## spinel silicon nitride
HLE17 results
calculated direct band gap: 4.365 eV
experimental value: band gap = 4.8 eV (c (cubic))

## Ta2NbMo3 in P4/mmm
PBEsol results
remark: without LO-TO splitting
highest phonon wavenumber at q = 0 (without LO–TO splitting): 256 cm^-1

## InAlAsSb in Pmm2, orthorhombic, -1.2% biaxial strain parallel to (100)
r²SCAN0 results
calculated direct band gap: 1.841 eV

## CaLiAs in I4/mmm
HSE06 results
lowest zone-centre optic mode frequency (negative when imaginary): 85.11 cm^-1

## Cu3N (copper nitride) in P6322, hexagonal
r²SCAN results
remark: without LO-TO splitting
highest phonon wavenumber at q = 0 (without LO–TO splitting): 514 cm^-1
experimental value: Cu3N (cubic anti-ReO3, Pm-3m): highest zone-centre phonon = 629.1 cm⁻¹ (film, FTIR reflectivity and transmissivity)

## intermetallic Ba2ZnIn in Fm-3m, cubic
HSE06 results
remark: without LO-TO splitting
highest phonon wavenumber at q = 0 (without LO–TO splitting): 93 cm^-1

## Ti3C2V in P63/mmc, hexagonal
HSE06 results
calculated energy gap: 0.00 eV

## anti-NiAs-type niobium nitride
revTPSS results
density of states N(E) averaged over approximately EF ± 0.2 eV: 0.208 states/eV per atom
average Fermi velocity: 4.357 10⁵ m/s

## CdPbN2 (cadmium lead nitride) in I-42d, tetragonal
r²SCAN-L results
V/N: 17.3 Å³ per atom

## LiAgO (lithium silver oxide) in F-43m, cubic
r²SCAN results
V/N: 12.7 Å³ per atom

## In2Te (indium telluride) in Cmcm, orthorhombic, -2% biaxial strain parallel to (100)
HISS+SOC results
calculated energy gap: 0.00 eV

## chalcopyrite zinc germanium nitride, (001)-plane biaxial strain: +1%, cell clamped out of plane
r²SCAN results
mean distance to the closest neighbouring atom: 1.920 angstrom
min. N–1NN distance: 1.875 angstrom
maximum first-shell bond length around nitrogen: 2.055 angstrom

## intermetallic V3Mn6Zn2Cd in Cmmm, orthorhombic
PBEsol results
remark: doubtful
bulk elastic modulus: 156 GPa

## TiPtS3Se in P3m1, trigonal, -1.6% biaxial strain parallel to (0001)
r²SCAN+D3(BJ) results
strain component in the direction normal to (0001): 1.654 %

## Mg2Sc2MoWO8 in C2/m, monoclinic, at 15 gigapascals
HSE06 results
remark: not the ground state
lattice constant a: 10.34 angstrom
cell parameter along the b axis: 6.183 angstrom
c lattice constant: 5.606 angstrom
mass per unit volume: 6.008 g cm⁻³
mean distance to the closest neighbouring atom: 1.952 angstrom
min. Mg–1NN distance: 1.897 angstrom

## Ga2Al2P3Sb in C2, at 3 GPa
HSE06 results
V/N: 21.6 Å³ per atom

## Cs3Ag2Cl (cesium silver chloride) in P4/mmm, tetragonal
HSE06 results
lowest zone-centre optic mode frequency (negative when imaginary): 21.73 cm^-1

## CoSi2 (cobalt disilicide) in I4/mcm, tetragonal, at 1.5 gigapascals
HSE06 results
V/N: 11.6 Å³ per atom
experimental value: CoSi2 (Fm-3m) at ambient pressure: volume = 12.87 Å³/atom (diffraction)

## TaTe4 in P4/mcc, +0.8% uniaxial strain along [001]
PBEsol results
remark: without LO-TO splitting
highest phonon wavenumber at q = 0 (without LO–TO splitting): 181 cm^-1

## Mg4ZnCdO6 (magnesium zinc cadmium oxide) in C2/m, monoclinic
PBEsol results
CBM effective mass: 0.28 m0

## marcasite-type ruthenium dinitride, +1.5% [001] uniaxial strain
SCAN results
V/N: 9.0 Å³ per atom

## AlB3N4 in P-4m2, tetragonal, +3% axial strain along [110] at fixed cross-section
GFN1-xTB (tight binding) results
E_strained − E_unstrained: 9.832 meV per atom
uniaxial normal stress (compression negative): 14.42 GPa

## Co2CdGe2 (cobalt cadmium germanide) in P-3m1, trigonal
SevenNet-l3i5 (machine-learned potential) results
elastic constant C44: 25.60 GPa
Poisson's ratio (Voigt–Reuss–Hill average): 0.363
longitudinal wave velocity of the polycrystalline aggregate: 4.575 km/s
transverse wave speed cT in a polycrystalline solid: 2.121 km/s
θD from elastic constants: 286.6 K

## SiC2N4 in Pn-3m, at 2 GPa
PBEsol results
total (electronic + ionic) dielectric constant: 4.7